Calculations on D022 NbGa3 with r2SCAN yield a volume of 16 Å³ per atom. As measured, NbGa3 (I4/mmm) has a volume of 15.69 Å³/atom (diffraction).
Calculations on Cs2ZrSnTe4 [P2/m] with r²SCAN+rVV10 yield a volume of 38 Å³ per atom.
Calculations on BaAuPb2Bi [I4mm] with r2SCAN yield a volume of 33 Å³ per atom.
With r²SCAN+D4, we obtain for CdC2O4 [P21/c] a volume of 12 Å³ per atom. Experiment gives it a volume of 11.66 Å³/atom (293 K, diffraction).
With r2SCAN, we obtain for Ti5Sn3S [P63/mcm] a volume of 18 Å³ per atom.
With r²SCAN+rVV10, we obtain for KBa4Nb3S12 [P1] a volume of 31 Å³ per atom.
Calculations on ScZr2O5Br [Pmn21] with r²SCAN+D4 yield a volume of 14 Å³ per atom.
Calculations on rhombohedral cesium lead fluoride with rev-vdW-DF2 yield a volume of 22 Å³ per atom. In experiments on CsPbF3 (R3c), the volume is 21.84 Å³/atom (diffraction).
Calculations on Cs2Mo3As3 [P-6m2] with r²SCAN+rVV10 yield a volume of 28 Å³ per atom.
With PBEsol, we obtain for BaMg2Ag4Ge2 [P4/mmm] a volume of 20 Å³ per atom.
With r2SCAN, we obtain for Th3Cd2C [Pmmm] a volume of 25 Å³ per atom.
With r2SCAN, we obtain for SnSbTe [P-3m1] a volume of 35 Å³ per atom.
With r2SCAN, we obtain for Ca2ScAsO6 [C2/m] a volume of 11 Å³ per atom.
With r²SCAN+rVV10, we obtain for PdSi3P4 [P-43m] a volume of 18 Å³ per atom.
Calculations on CsLiBaH4 [I4mm] with r2SCAN yield a volume of 19 Å³ per atom.
With r2SCAN, we obtain for calcium chloride [Pa-3] a volume of 26 Å³ per atom. Experimentally, CaCl2 (Pnnm) has a volume of 28.09 Å³/atom (diffraction).
Calculations on IrSiAs [Pmn21] with r2SCAN yield a volume of 16 Å³ per atom.
Calculations on KMgHF2 [P4mm] with r²SCAN+rVV10 yield a volume of 12 Å³ per atom.
With r2SCAN, we obtain for TaW2MoB4 [Pmm2] a volume of 11 Å³ per atom.
Calculations on Zr3Os [Fm-3m] with PBE yield a volume of 19 Å³ per atom.
With HSE06+D3, we obtain for Ni2In-type barium hydride a volume of 18 Å³ per atom. Measurements on BaH2 (Pnma) find a volume of 18.54 Å³/atom (diffraction).
With PBEsol, we obtain for tellurium dioxide [P-421m] a volume of 17 Å³ per atom. In the lab, TeO2 (P41212) shows a volume of 14.66 Å³/atom (diffraction).
Calculations on Hf(CN2)2 [Pbcn] with r2SCAN yield a volume of 16 Å³ per atom.
Calculations on sodium hydride [P63/mmc] with r2SCAN yield a volume of 14 Å³ per atom. In experiments on NaH (Fm-3m), the volume is 14.53 Å³/atom (diffraction).